WC predicts that cubic perovskite LaFeO<sub>3</sub> has a density of electronic states g(E) within roughly 0.2 eV on either side of the Fermi level of 0.451 states/eV per atom, a spin polarisation in the vicinity of the Fermi level of -54.87 % and a largest single-site spin moment (m<sub>max</sub>) of 2.650 μ_B. As measured, LaFeO3 (orthorhombic perovskite, Pnma) has an ordered moment of 4.6 μB (for Fe). DFT-r2SCAN gives Nb5Cr [P4/mmm] a density of electronic states g(E) within roughly 0.2 eV on either side of the Fermi level of 1.261 states/eV per atom. optB86b-vdW+U predicts that LaCeCu<sub>2</sub>Si<sub>2</sub> [P-3m1, trigonal] has a density of electronic states g(E) within roughly 0.2 eV on either side of the Fermi level of 1.375 states/eV per atom, a spin polarisation in the vicinity of the Fermi level of 57.17 % and a largest single-site spin moment (m<sub>max</sub>) of 0.564 μ_B. DFT-PBEsol gives U3Ru2NiAl3 [P-62m] a density of electronic states g(E) within roughly 0.2 eV on either side of the Fermi level of 1.812 states/eV per atom, a spin polarisation in the vicinity of the Fermi level of 56.92 % and a largest single-site spin moment (m<sub>max</sub>) of 1.324 μ_B.